First-principles data

Ti3VO8 (Pm); GGA-PBEsol; largest atomic spin magnetic moment 0.863 μB
CoMnO<sub>2</sub>F<sub>2</sub> (Cmmm, #65), in the CrMnO<sub>2</sub>F<sub>2</sub> lattice; HSE; largest atomic spin magnetic moment 3.522 μB
Na<sub>2</sub>ScCrO<sub>4</sub> (P2/m, #10); PBEsol+SOC; largest atomic spin magnetic moment 2.777 μB; maximum on-site orbital magnetic moment (absolute value) 0.031 μB
CsFeF<sub>6</sub> (R-3m, #166); r²SCAN; largest atomic spin magnetic moment 2.511 μB
FeI<sub>3</sub> (C2/m, #12); HSE; largest atomic spin magnetic moment 3.984 μB
Gd<sub>2</sub>MoO<sub>6</sub> (I-42m, #121), at 16 GPa; r²SCAN; largest atomic spin magnetic moment 6.744 μB
FeIn<sub>2</sub>SnO<sub>6</sub> (R-3, #148), ↑↓↑↓ spin stacking of (10-11) planes; HISS; largest atomic spin magnetic moment 3.591 μB
CsGdSeS (P2/m, #10); DFT-LDA; largest atomic spin magnetic moment 6.907 μB
Ti2NbMoSe8 (Cm); HSE; largest atomic spin magnetic moment 0.473 μB
wurtz-kesterite Ag<sub>2</sub>FeSiS<sub>4</sub>, ++−− spin pattern; r²SCAN; largest atomic spin magnetic moment 3.308 μB; ΔE vs. the FM-start solution -7.934 meV per Fe atom
MgAg2MnO4 (P2/m), -2.25% biaxial strain in the (001) plane; r²SCAN; largest atomic spin magnetic moment 2.639 μB; elastic strain energy 10.70 meV per atom; mean biaxial stress (tension positive) -6.770 GPa
TlNiAlF<sub>6</sub> (P312, #149); mTASK; largest atomic spin magnetic moment 1.832 μB
TiVO4 (P212121); r²SCAN; largest atomic spin magnetic moment 0.825 μB
NbCu<sub>3</sub> (Pm-3m, #221); r²SCAN (remark: doubtful); largest atomic spin magnetic moment 1.123 μB
GdY<sub>3</sub>Cu<sub>2</sub>O<sub>8</sub> (Amm2, #38), -1% uniaxial strain parallel to [010]; r²SCAN; largest atomic spin magnetic moment 6.907 μB; elastic strain energy 1.428 meV per atom; uniaxial tensile stress (negative in compression) -3.694 GPa
CsCrS2 (Immm); r²SCAN (remark: doubtful); largest atomic spin magnetic moment 3.022 μB
O (P4<sub>2</sub>/mnm, #136), at 6 GPa; SOGGA; largest atomic spin magnetic moment 0.805 μB
La<sub>2</sub>NiAlO<sub>6</sub> (R-3, #148), ↑↓↑↓ spin stacking of (10-11) planes; GGA-PBEsol; largest atomic spin magnetic moment 0.722 μB; E − E(FM start) -28.27 meV per Ni atom
Ba<sub>2</sub>OsBiO<sub>6</sub> (R-3, #148); r²SCAN; largest atomic spin magnetic moment 2.143 μB
InMgTiCl6 (P312), on the lattice of InCdTiCl6; PBEsol0; largest atomic spin magnetic moment 0.894 μB
HoTlSe<sub>2</sub> (R-3m, #166); HISS; largest atomic spin magnetic moment 3.995 μB
Rb<sub>3</sub>MnO<sub>4</sub> (I-42m, #121), at 1 GPa; DD-r2SCANH; largest atomic spin magnetic moment 1.961 μB
C<sub>10</sub>H<sub>14</sub>N<sub>4</sub>NiO<sub>10</sub> (P-1, #2), at 2 GPa; r2SCAN+rVV10; largest atomic spin magnetic moment 1.670 μB
Zn<sub>4</sub>MnSe<sub>4</sub>Te (I-4, #82); PBEsol0; largest atomic spin magnetic moment 4.474 μB
Li<sub>4</sub>CoN<sub>2</sub> (Immm, #71); GGA-PBEsol (remark: doubtful: two programs disagree under PBEsol); largest atomic spin magnetic moment 1.071 μB
C<sub>6</sub>H<sub>8</sub>Cl<sub>6</sub>Cu<sub>2</sub>N<sub>4</sub> (P-1, #2), biaxially strained by -2.4% in the (001) plane, cell otherwise fixed; r2SCAN+D4 (remark: not the ground state); largest atomic spin magnetic moment 0.580 μB
VSe (Cmcm, #63); HSE; largest atomic spin magnetic moment 2.514 μB
ZrCrSb (Pnma, #62); GGA-PBEsol; largest atomic spin magnetic moment 2.488 μB
Eu3SnZnTe5 (R3m), -1.5% biaxial strain in the (0001) plane; GGA-PBEsol; largest atomic spin magnetic moment 6.844 μB; elastic strain energy 2.556 meV per atom; mean biaxial stress (tension positive) -0.895 GPa
NpSO<sub>5</sub>, two-dimensional crystal; GGA-PBEsol; largest atomic spin magnetic moment 0.766 μB
K<sub>2</sub>MnS<sub>2</sub> (Ibam, #72), +1.5% [100] uniaxial strain, lateral dimensions fixed; LAK; largest atomic spin magnetic moment 4.370 μB [experiment: unstrained K2MnS2 (orthorhombic K2MnS2 type, Ibam): ordered moment = 2.279 μB (single crystal, for Mn, 4 K, single-crystal neutron diffraction)]
NpCl<sub>4</sub> (I4<sub>1</sub>/amd, #141); r²SCAN; largest atomic spin magnetic moment 2.939 μB